Computed values

1. Al8 Ta1 Ti3 (space group Cm, No. 8): vdW-DF2 (remark: doubtful: it includes the strain energy of another functional's geometry) ΔH_f -0.4 eV/atom
2. C2 Fe1 Lu1 (space group P4/nmm, No. 129): HSE03 theoretical electronic band gap 0.0 eV
3. Ba1 Cd1 P2 Sr1 (space group Cmc21, No. 36): HSE06 theoretical lowest direct band-gap energy E_dir 1.595 eV
4. Ge1 Zr1 (space group F-43m, No. 216): PBEsol volume per atom 28 Å³/atom
5. Fe2 Ru1 Ta1 (space group P4/mmm, No. 123): MS1 density of states N(E) averaged over approximately E_F ± 0.2 eV 0.536 states/eV per atom, avg. Fermi velocity v_F 4.512 10⁵ m/s, spin polarization near E_F -46.66 %, highest spin moment of any atom 1.334 μB
6. Al1 Cd3 Ni4 (space group I4/mmm, No. 139): LDA density of states N(E) averaged over approximately E_F ± 0.2 eV 0.577 states/eV per atom
7. Cr2 N4 Ti1 Zr1 (space group C2/m, No. 12), parallel spin alignment: r2SCAN density of states N(E) averaged over approximately E_F ± 0.4 eV 0.251 states/eV per atom, spin polarization near E_F -61.88 %, highest spin moment of any atom 2.562 μB
8. C40 CrSi2 (space group P6222): SevenNet-l3i5 (machine-learned potential) (remark: without LO-TO splitting) ω_max(Γ) 391 1/cm [measured: highest zone-centre phonon = 456 cm⁻¹ (the highest Raman-active mode, at 295 K, by Raman spectroscopy, on a single crystal)]